Computed values

A sheet of InGaS2 [R3m] (1 layer) was studied in r²SCAN+rVV10, where its calculated direct gap Eg,dir equals 2.554 eV.
Within DFT-PBE, YLuTa2O8 [P2] is found to have an average electron effective mass of 2.17 m_0.
the SnGeSi4 (010) surface [Imm2] (6.1 Å film, hydrogen-capped) was studied in DFT-HSE06, where its E_vac − E_VBM equals 5.01 eV.
A nanosheet of Na2ReI4Br2 was studied in DFT-r2SCAN, where its E_vac − E_VBM equals 6.53 eV.
A sheet of Sn5GeSi6P12 was studied in PBE0@PBE (remark: doubtful), where its E_vac − E_VBM equals 6.30 eV.
Within GFN1-xTB (tight binding), a neutral Mo vacancy defect (site 2 of 2) in NbWMo2S8 [P3m1] (36-atom cell) is found to have a N(E) within ~0.4 eV of EF of 0.493 states/eV per atom.
Si3C2Ge [Imm2] was studied in MACE-MPA-0 (machine-learned potential) (remark: without LO-TO splitting), where its ω_max(Γ) equals 588 1/cm.
Mg2CdAg3 [P-3m1] was studied in PET-MAD-S 1.6 (machine-learned potential), where its K0 equals 69 GPa.
Within RPBE, MgZnO2 [P-4m2] is found to have a calculated bandgap energy of 2.16 eV. In the lab, MgZnO2 (alloy, P63mc) shows a band gap of 4.5 eV (film).
Within DFT-PBEsol, the Ag2Ni3Sn2 (010) surface [Cm] (10.0 Å film) is found to have a N(E) within ~0.2 eV of EF of 0.651 states/eV per atom.
the ZrGeO4 (001) surface [I4_1/a] (7.9 Å film) was studied in DFT-r2SCAN, where its E_vac − E_VBM equals 7.82 eV.
Within DFT (LDA), the (11-20) surface of InAlN2 [P3m1] (9.8 Å film) is found to have a surface energy γ of 1.64 J/m^2.